{"compound": "niggliite (PtSn)", "system": "[0001] axis strained uniaxially by -1.5%", "method": "r2SCAN", "a [Å]": 4.159, "cell parameter along the c axis [Å]": 5.399, "density ρ [g cm⁻³]": 12.89, "⟨d_NN⟩ [Å]": 2.727, "minimum distance from Sn to its nearest neighbors [Å]": 2.755, "largest Sn–ligand distance in the first coordination shell [Å]": 2.755, "experiment": "unstrained PtSn (niggliite, nickeline group, P63/mmc): density = 13.18 g/cm³; unstrained PtSn (P63/mmc): a = 4.103, c = 5.428 Å (diffraction)"}
{"compound": "hafnium nitride bromide", "system": "2D slab", "method": "HSE06", "E_vac − E_VBM [eV]": 6.9}
{"compound": "AgH₄GaO₄", "space_group": "#10", "method": "PBE+D3", "m_h* (harmonic average over directions) [mₑ]": 2.517}
{"compound": "Mo6SbS8", "space_group": "R-3", "method": "PET-OMAD-S (machine-learned potential)", "cell volume per atom [Å3/atom]": 18}